Relaxed structures from a DFT study of ZnSe (F-43m) with In on 3.12% of the Zn sites (6.9×10²⁰ cm⁻³); periodic array of neutral dopants, at the undoped r2SCAN lattice

They can include metastable forms, forms that only their symmetry keeps from distorting, and reference structures, such as a clean host or a free molecule. Many lattices were held, and may come from another functional.

A doped cell (1 In, 32 Se and 31 Zn atoms, net moment 0.7 μB), relaxed in r2SCAN on the undoped crystal's lattice:
64
Lattice="11.333 0 0 0 11.333 0 0 0 11.333" pbc="T T T"
In 0 0 0
Zn 5.667 0 0
Zn 8.452 2.881 0.008
Zn 0 5.667 0
Zn 5.667 5.667 0
Zn 2.881 8.452 0.008
Se 7.082 1.418 1.418
Se 4.272 4.272 1.427
Se 9.915 4.251 1.418
Se 1.418 7.082 1.418
Se 7.061 7.061 1.427
Se 4.251 9.915 1.418
Se 1.552 1.552 1.552
Se 9.781 9.781 1.552
Zn 5.669 2.836 2.836
Zn 2.836 5.669 2.836
Zn 8.497 5.664 2.836
Zn 5.664 8.497 2.836
Zn 8.452 0.008 2.881
Zn 11.325 2.881 2.881
Zn 0.008 8.452 2.881
Zn 2.881 11.325 2.881
Se 4.272 1.427 4.272
Se 9.915 1.418 4.251
Se 1.427 4.272 4.272
Se 7.083 4.25 4.25
Se 4.25 7.083 4.25
Se 9.906 7.061 4.272
Se 1.418 9.915 4.251
Se 7.061 9.906 4.272
Zn 0 0 5.667
Zn 5.667 0 5.667
Zn 2.836 2.836 5.669
Zn 8.497 2.836 5.664
Zn 0 5.667 5.667
Zn 5.667 5.667 5.667
Zn 2.836 8.497 5.664
Zn 8.497 8.497 5.669
Se 1.418 1.418 7.082
Se 7.061 1.427 7.061
Se 4.25 4.25 7.083
Se 9.906 4.272 7.061
Se 1.427 7.061 7.061
Se 7.083 7.083 7.083
Se 4.272 9.906 7.061
Se 9.915 9.915 7.082
Zn 2.881 0.008 8.452
Zn 5.664 2.836 8.497
Zn 0.008 2.881 8.452
Zn 2.836 5.664 8.497
Zn 8.497 5.669 8.497
Zn 5.669 8.497 8.497
Zn 11.325 8.452 8.452
Zn 8.452 11.325 8.452
Se 9.781 1.552 9.781
Se 1.552 9.781 9.781
Se 4.251 1.418 9.915
Se 1.418 4.251 9.915
Se 7.061 4.272 9.906
Se 4.272 7.061 9.906
Se 9.915 7.082 9.915
Se 7.082 9.915 9.915
Zn 2.881 2.881 11.325
Zn 8.452 8.452 11.325
